Calculated properties

MgCdTe₂ (R3m), (11-20) slab, 4.6 Å thick by DFT (PBE) → surface energy 0.2 J/m2
CuPt-ordered In2SbAs (R3m), (11-20) surface, 9.1 Å film by HSE06+D3(BJ) → electron affinity 3.9 eV
GeSb₂SeTe₃, Sn at the Sb position (next to 6 Te) in a sheet, 12.5% Sn doping by DFT-LDA (remark: doubtful) → work function 4.7 eV
Hf₂Ag (I4/mmm), (100) slab, 4.8 Å thick by DFT (PBEsol) → density of states within about 0.2 eV of the Fermi level 1.292 states/eV per atom
Bi2STe2, sheet by DFT (PBE) → ionization energy 4.7 eV
Al₄P₂AsSb (Cm), (010) slab, 6.1 Å thick by DFT (PBE) → computed smallest direct gap 0.223 eV
NbC (F-43m), (110) surface, 6.8 Å film by DFT (PBEsol) → mean distance to the nearest neighbour 2.021 Å, distance between the film's outermost nuclei 5.116 Å, shortest distance between two atoms 2.009 Å
tetragonal SrTiO₃, Zr at the Ti position, 1/8 substitution by DFT (PBEsol) → computed widest gap near the Fermi level 2.186 eV, computed gap between filled and empty levels 2.186 eV; vs lab value: undoped SrTiO3 (perovskite, I4/mcm): band gap 3.22 eV (single crystal, 8 K, photoluminescence)
TaMoN2 (P-3m1), (10-10) surface, 7.4 Å film by DFT (PBEsol) → work function 4.5 eV
MoSe₂ (P2₁/m), ultrathin sheet, 2L by DFT-LDA → cleavage energy 0.2 J/m2
zinc blende SnC (F-43m), (110) slab, slab thickness 7.2 Å, H-passivated by r2SCAN meta-GGA → computed band gap 2.4 eV
Ge₂SSe (Pmc2₁), ultrathin sheet, 2L by DFT-LDA (remark: doubtful) → ionization energy 4.8 eV; vs lab value: Ge2SSe (alloy, Pnma): ionisation energy 5.6 eV (XPS)
3R-CuAlO₂, Zn at the Al position, +0.8% biaxial strain in the (0001) plane, 1/7 doping by DFT (PBEsol) → substitution energy 4.8 eV
Sn₃Se₂Te (Immm), (100) slab, 8.7 Å thick by DFT (PBEsol) (remark: doubtful: it includes the strain energy of another functional's geometry) → surface energy 0.4 J/m2
zinc-blende GaSb (F-43m) by DFT-LDA → volume 28 Å³/atom
AlN (Fm-3m), (110) surface, 21.5 Å film by DFT-LDA → ionization energy 4.8 eV; vs lab value: AlN (P63mc): ionisation energy 9.5 eV (air-exposed epitaxial film, unchanged after sputter and anneal, synchrotron ARUPS)